{"compound": "triclinic C10H10O4S2", "space_group": "P-1, no. 2", "system": "under 4 GPa", "method": "HSE06+D3", "atomic volume [A^3/atom]": 8.5, "measured": "C10H10O4S2 (P-1) at ambient pressure: volume = 10.29 Å³/atom (296 K, diffraction)"}
{"compound": "monoclinic ordered SnS0.5Se1.5", "space_group": "Cm, no. 8", "system": "50% unlike-species pairs, Cm ordering", "method": "r2SCAN+D3(BJ)", "atomic volume [A^3/atom]": 32.1}
{"compound": "tetragonal GdKO6Ru2", "space_group": "P4/mmm, no. 123", "method": "GGA-PBEsol", "atomic volume [A^3/atom]": 11.7}
{"compound": "NbCrN", "space_group": "P4/nmm", "system": "+1% uniaxial strain along [110]", "method": "r2SCAN meta-GGA", "atomic volume [A^3/atom]": 11.2, "measured": "unstrained NbCrN (P4/nmm): volume = 11.36 Å³/atom (diffraction)"}
{"compound": "triclinic C3S8", "space_group": "P-1, no. 2", "method": "HSE06+D3", "atomic volume [A^3/atom]": 22.3, "measured": "volume = 20.98 Å³/atom (diffraction)"}
{"compound": "15R-zinc sulfide", "method": "MACE-MPA-0 (machine-learned potential)", "atomic volume [A^3/atom]": 20.3, "measured": "volume = 19.85 Å³/atom (15-layer polytype, diffraction)"}
{"compound": "monoclinic Be3Pb3S2Se4", "space_group": "Cm, no. 8", "system": "+1.5% uniaxial deformation along [010]", "method": "r2SCAN meta-GGA", "atomic volume [A^3/atom]": 25.4}
{"compound": "VMo3Se6Te2", "space_group": "P3m1", "method": "r2SCAN+D3(BJ)", "atomic volume [A^3/atom]": 21.6}
{"compound": "monoclinic AsH4Rb", "space_group": "C2, no. 5", "method": "GGA-PBEsol", "atomic volume [A^3/atom]": 17.2}
{"compound": "Zr4BN3", "space_group": "Pm-3m", "system": "at 6 GPa", "method": "r2SCAN meta-GGA", "atomic volume [A^3/atom]": 12.3}
{"compound": "MgAuP", "space_group": "P63/mmc", "method": "GGA-PBEsol", "atomic volume [A^3/atom]": 18.0}
{"compound": "rhombohedral Ga3In4P6Sb", "space_group": "R3m, no. 160", "method": "PET-OMat-S (machine-learned potential)", "atomic volume [A^3/atom]": 25.3}
{"compound": "Zn5HgTe6", "space_group": "P1", "method": "r2SCAN meta-GGA", "atomic volume [A^3/atom]": 26.8}
{"compound": "L12 FePd3", "space_group": "Pm-3m, no. 221", "system": "-2.4% uniaxial deformation along [110]", "method": "HISS", "remark": "doubtful: the cells may be in different spin or electronic states, so their differences needn't come from the stated change", "atomic volume [A^3/atom]": 14.7}
{"compound": "C10H10Br2O2", "space_group": "Cc", "method": "r2SCAN+D3(BJ)", "atomic volume [A^3/atom]": 10.9, "measured": "volume = 11.84 Å³/atom (295 K, diffraction)"}
{"compound": "trigonal Ce2O6Zr", "space_group": "P-3m1, no. 164", "method": "MACE-MPA-0 (machine-learned potential)", "atomic volume [A^3/atom]": 12.8}